Calculated properties

WC run on monoclinic C1 N4 Zr5 (C2/m), (100) surface plane, thickness t = 14.0 Å (remark: doubtful: it includes the strain energy of another functional's geometry) finished: surface energy σ = 2.98 J/m²
SevenNet-0 (machine-learned potential) run on tetragonal Al2 Ga1 In1 N4 (P-42m), Ti-for-Ga substitution (TiGa), 1/4 substitution finished: ΔE_sub = -2.14 eV
DFT (PBE) run on rhombohedral Ga1 In1 O3 (R-3), (0001) surface plane, thickness t = 4.7 Å finished: VBM depth below vacuum = 5.33 eV
DFT (PBEsol) run on cubic barium yttrium tantalate (Fm-3m), (110) surface plane, thickness t = 11.9 Å finished: surface energy σ = 1.36 J/m²
PBE+D3(BJ) run on trigonal S3 Se1 Sn1 Zr1 (P3m1), neutral S-site vacancy (VS) (site 2 of 3), supercell of 24 atoms finished: average outward relaxation of the first-neighbor shell around the defect = 0.075 angstrom, displacement d_max of the most displaced host atom = 0.075 angstrom
PET-OMat-S (machine-learned potential) run on InB3P2Sb2 (Pm) finished: average volume per atom = 18.2 Å³ per atom
HSE06@PBE run on orthorhombic Cd1 Mg1 O3 Zn1 (Imm2), (100) surface plane, thickness t = 10.0 Å finished: calculated Eg = 2.28 eV
CHGNet 0.3.0 (machine-learned potential) run on hcp copper finished: average volume per atom = 11.8 Å³ per atom [lab value: Cu (Fm-3m): volume = 11.79 Å³/atom (293 K, diffraction)]
PBE0@PBE run on trigonal Mg1 S2 Se1 Zn2 (P3m1) finished: calculated direct band gap = 3.637 eV
DFT (PBEsol) run on cubic Cd3 Nb1 (Pm-3m), (111) surface plane, thickness t = 12.2 Å finished: surface energy σ = 1.56 J/m²
DFT (r2SCAN) run on monoclinic Co3 Ir3 Mo1 Ti1 (Pm) finished: heat of formation = -0.29 eV/atom
PET-OMat-S+D3(BJ) (machine-learned potential) run on tetragonal hafnium oxide finished: average volume per atom = 11.0 Å³ per atom [lab value: HfO2 (P21/c): volume = 11.53 Å³/atom (diffraction)]
DFT (PBE) run on orthorhombic Al1 As2 Ga2 Sb1 (Imm2) finished: a = 4.183 angstrom, lattice parameter b = 4.190 angstrom, c = 17.70 angstrom, calculated density = 4.690 g cm⁻³, average nearest-neighbor distance ⟨dNN⟩ = 2.538 angstrom, shortest interatomic contact = 2.510 angstrom
PBE+D3(BJ) run on InGa3Se4 (P3m1), Sn substituting for In, 1 in 4 finished: ΔE_sub = 1.11 eV
MACE-MPA-0 (machine-learned potential) run on tetragonal Co1 Fe5 Rh4 (P4/m) finished: VRH shear modulus G = 71.40 GPa, Hill-averaged Young's modulus = 191.7 GPa, C11 = 304.3 GPa, C12 = 130.5 GPa, C13 = 177.2 GPa, C33 = 249.5 GPa
PBEsol+D3(BJ) run on monoclinic Cd1 Cl4 Mg1 (C2/m), two-dimensional structure, 2 ML finished: calculated Eg = 3.95 eV